Calculated properties

vanadium sulfide VS2 (space group P63/mmc), ultrathin sheet, layer count 2 by PBE+D3(BJ) => density of states within about 0.2 eV of the Fermi energy 0.387 states/eV per atom, spin polarisation in the vicinity of the Fermi level -20.50 %, maximum site-projected spin moment 0.801 μB
Hg3S2Se(010) (space group Cm), 12.6 Å slab by PBE+D3 => electron affinity χ 5.03 eV
Co2GeSi (space group P21), (100) surface, 8.9 Å film by GGA-PBE (remark: doubtful: it includes the strain energy of another functional's geometry) => surface formation energy 1.38 J/m²
InBiAsSb (space group R3m) by BLYP => density of states within about 0.4 eV of the Fermi energy 0.576 states/eV per atom
AlGa2PAs2(010) (space group Imm2), 5.9 Å slab by PBEsol+D3 => ionization potential 5.38 eV
Hf2ZrTi2N5 (space group C2/m) by r²SCAN => density of states within about 0.4 eV of the Fermi energy 0.377 states/eV per atom
Sb2TeSe (space group P3m1) by PBE+D3(BJ) => unit cell dimension a 4.188 Å, unit-cell parameter c 22.69 Å
alpha-SnSe, ultrathin sheet, 1L nanosheet by LDA (remark: doubtful: the k-points may have missed a band edge, or a crossing of bands) => electron affinity χ 3.69 eV; vs experiment: SnSe (orthorhombic (GeS-type, Pnma)): electron affinity 4.03 eV ((100) face, photoemission plus optical absorption)
SnGeTe2(010) (space group Cm), 8.6 Å slab by GLLB-SC => theoretical band gap Eg 0.97 eV
hafnium titanium oxide HfTiO4 (space group I41md) by GGA-PBE (remark: doubtful: it includes the strain energy of another functional's geometry) => E_f -3.29 eV per atom; vs experiment: HfTiO4 (orthorhombic alpha-PbO2 type, disordered, Pbcn): formation enthalpy -2034 kJ/mol (powder, 298 K, oxide-melt solution calorimetry with tabulated oxide enthalpies)
rock-salt CdS (space group Fm-3m), (110) surface, 9.5 Å film by PET-OMAD-S (machine-learned potential) => surface formation energy 0.74 J/m²
Nb2CrCN2 (space group Imm2) by r²SCAN => average volume per atom 10.4 Å^3/atom
chalcopyrite MgGeAs2(110), 8.4 Å slab by r²SCAN => theoretical band gap Eg 1.05 eV
Hg2MgS2Se (space group P3m1) by r2SCAN+D4 (remark: doubtful: it includes the strain energy of another functional's geometry) => E_f -0.68 eV per atom
intermetallic Mg3Cd, slab model of the (111) surface, ca. 8 Å thick, outermost cadmium exchanged for silver by PBE+D3 => theoretical band gap Eg 0.00 eV
LaLuO3 (space group Imma) by SevenNet-0 (machine-learned potential) => average volume per atom 14.9 Å^3/atom